PBE+D3(BJ) predicts that a Sb substitutional on S (SbS) (next to 3 Cr) in trigonal CrS2Se2W in P3m1 ((0001)-oriented, in-plane biaxial strain of -2%, 1 of 8 sites doped) (remark: doubtful: the moment doesn't fit the electron count, so bands are partly filled on this k-mesh) has a total spin magnetic moment of the cell of 0.769 μB and a largest local magnetic moment (spin contribution) of 0.472 μB. HSE06@PBE gives the (110) surface of zinc-blende GaP in F-43m (5.8 Å film) an IP of 5.81 eV. In experiments on it, the ionisation energy is 6.01 eV ((110) face). rev-vdW-DF2 gives a neutral Te monovacancy (VTe) (site 1 of 5) in monoclinic ordered MoS0.75Te1.25 in Pm (24-atom supercell, referenced to the pure elements) a defect formation energy of 2.59 eV. DFT-HSE06 predicts that the (11-20) surface of MgZn2S3 in P3m1 (5.8 Å film) has a calculated bandgap of 3.76 eV. RPBE gives cubic ordered Mg0.25Zn0.75Te in P-43m an average volume per atom of 31.8 Å³ per atom. rev-vdW-DF2 gives a Cl substitutional on S (ClS) (site 2 of 3) in trigonal S3SeTiZr in P3m1 (1/12 substitution) a DOS within ~0.4 eV of E_F of 0.401 states/eV per atom. DFT-PBE gives the (001) facet of orthorhombic GeNi in Pnma (d_slab = 5.7 Å) a DOS within ~0.2 eV of E_F of 0.561 states/eV per atom. LAK gives As substituting for N (site 3 of 6) in GaAlN2 in P1 (1 in 12) (remark: doubtful: it includes the strain energy of another functional's geometry) a substitutional energy of 4.99 eV. PBE+D3(BJ) gives a sheet of WMoAs2I2 in Pm (1 layer) a DOS within ~0.2 eV of E_F of 0.426 states/eV per atom. DFT-r2SCAN predicts that monoclinic Al2AsN in Cm has a minimum interatomic distance of 1.886 Å. PBE0 predicts that a neutral O monovacancy (VO) in monoclinic N2OSiTi in Cc (calculated in a cell of 40 atoms) has a calculated widest gap in the density of states around E_F of 3.513 eV and a calculated energy separation between the highest filled and lowest empty states of 3.513 eV. DFT-HSE06 gives a neutral Li monovacancy (VLi) (2-fold site) in α-Li3N (calculated in a cell of 32 atoms) a calculated widest gap in the density of states around E_F of 0.773 eV, a calculated energy separation between the highest filled and lowest empty states of 0.572 eV and a largest local magnetic moment (spin contribution) of 0.360 μB. In the lab, undoped Li3N (hexagonal alpha-Li3N, P6/mmm) shows a band gap of 2.18 eV (single crystal, optical measurement).